With r2SCAN+D3(BJ)-ATM, we obtain for tetragonal Ti3Ir in P4/mmm a density of states N(E) averaged over approximately E_F ± 0.2 eV of 1.434 states/eV per atom, a ⟨v_F⟩ of 2.915 10⁵ m/s and an energy relative to the Pm-3n phase of 58.55 meV/atom.
Calculations on triclinic C18H12N4 in P-1 (pressure: 0.5 GPa) with DFT-LDA (remark: doubtful) yield a m_h* (harmonic average over directions) of 0.777 m_0.
With DFT (PBEsol), we obtain for Li2HSbS4 in P1 a mean atomic volume of 20.4 A^3/atom.
With DFT (PBEsol), we obtain for tetragonal MnLa2C2 in I4/mmm a density ρ of 6.408 g/cm3, a mean nearest-neighbor separation of 2.151 Å, a unit-cell parameter a of 3.854 Å, a cell length c of 12.45 Å and a mean Mn-site bond distance (CN = 2) of 1.807 Å.
With DFT (r2SCAN), we obtain for MgCdSc3Ag in I4/mmm (+1% biaxial strain in the (110) plane) a lattice strain Δd/d_0 of the (110) planes of -0.960 %.
With HISS, we obtain for triclinic C18H14O2S2 in P-1 a calculated direct band gap of 1.797 eV and a m_h* (harmonic average over directions) of 1.514 m_0.
Calculations on orthorhombic NiAg8In5 in Amm2 (pressure: 10 GPa) with DFT (r2SCAN) yield a unit-cell parameter a of 4.515 Å, a unit cell dimension b of 3.007 Å, a cell length c of 35.04 Å, a density ρ of 10.44 g/cm3, a mean nearest-neighbor separation of 2.787 Å and a shortest Ni–X distance (X in the first shell) of 2.761 Å.
Calculations on tetragonal Ta4GaB in P4/mcc with hybrid DFT (HSE06) yield a calculated band gap E_g of 0.00 eV.
Calculations on cubic HfPtCuIn in F-43m with WC yield a density of states N(E) averaged over approximately E_F ± 0.2 eV of 0.377 states/eV per atom and a ⟨v_F⟩ of 4.795 10⁵ m/s.
Calculations on orthorhombic LaY2RhPd2Sn3 in Amm2 with LAK yield a reflectance (589 nm) of 46.28 %, a real refractive index (589 nm) of 3.532, a 589 nm extinction coefficient of 2.400, a real refractive index (193 nm) of 1.209 and a 193 nm extinction coefficient of 1.993.
Calculations on monoclinic Hg2InGa4 in C2/m with DFT (PBEsol) yield an E_f of 0.02 eV/atom.
Calculations on monoclinic Cs4RhO4 in C2/m with DFT (PBEsol) yield a mean atomic volume of 23.8 A^3/atom.
With B1WC, we obtain for chalcopyrite ZnGeAs2 in I-42d (at 0.5 GPa) a mean atomic volume of 22.0 A^3/atom. When ZnGeAs2 (I-42d) at ambient pressure is measured, the volume is 22.40 Å³/atom (diffraction).
Calculations on trigonal RbTlZn2P2 in P-3m1 with DFT (PBEsol) yield a density ρ of 5.551 g/cm3, a mean nearest-neighbor separation of 2.694 Å, a unit-cell parameter a of 4.033 Å, a cell length c of 10.25 Å and a mean P-site bond distance (CN = 3) of 2.331 Å.
With DFT (r2SCAN), we obtain for CoCu3 in Cmcm (spins up-up-down-down) a density of states N(E) averaged over approximately E_F ± 0.4 eV of 0.541 states/eV per atom and a largest on-site spin moment of 1.795 Bohr magnetons.
Calculations on cubic MnTiF6 in Fm-3m with SOGGA yield a ν_H of 0.337, a longitudinal wave speed c_L in a polycrystal of 6.472 km s⁻¹, a transverse elastic wave velocity in the polycrystal of 3.212 km s⁻¹ and a Debye temperature Θ_D from the average sound velocity of 431.3 K.
Calculations on AlIn2Se3 in P1 (+3.6% uniaxial strain along [010]) with HSE06+D3 yield a calculated direct band gap of 1.510 eV, a strain energy of 7.402 meV/atom and a σ_uniaxial (tensile > 0) of 2.313 GPa.
Calculations on Pb2ZnWO6 in Fm-3m with PBE0@PBE yield a calculated direct band gap of 5.197 eV.
With DFT (PBEsol), we obtain for BaSrS2O8 in P-3m1 a mean atomic volume of 16.7 A^3/atom.
Calculations on Mg7Se5Te2 in R3m (+1% uniaxial strain along [11-20]) with DFT (r2SCAN) yield a unit-cell parameter a of 4.297 Å, a cell length c of 73.77 Å, a density ρ of 3.439 g/cm3, a mean nearest-neighbor separation of 2.599 Å, a shortest Mg–X distance (X in the first shell) of 2.571 Å and a longest Mg–neighbour distance in the first coordination sphere of 2.790 Å.
With mBEEF, we obtain for monoclinic SbOBr2I in C2/m (remark: doubtful: it includes the strain energy of another functional's geometry) an E_f of -0.60 eV/atom.
Calculations on Pd5AuSn3 in P63/mcm with r2SCAN+SOC yield an E_f of -0.44 eV/atom.
Calculations on cubic Ba2LuWO6 in Fm-3m with OFR2 yield a density of states N(E) averaged over approximately E_F ± 0.2 eV of 0.290 states/eV per atom.
With DFT (r2SCAN), we obtain for rhombohedral CoGeO3 in R32 a mean atomic volume of 9.7 A^3/atom. Experimentally, CoGeO3 (C2/c) has a volume of 11.11 Å³/atom (diffraction).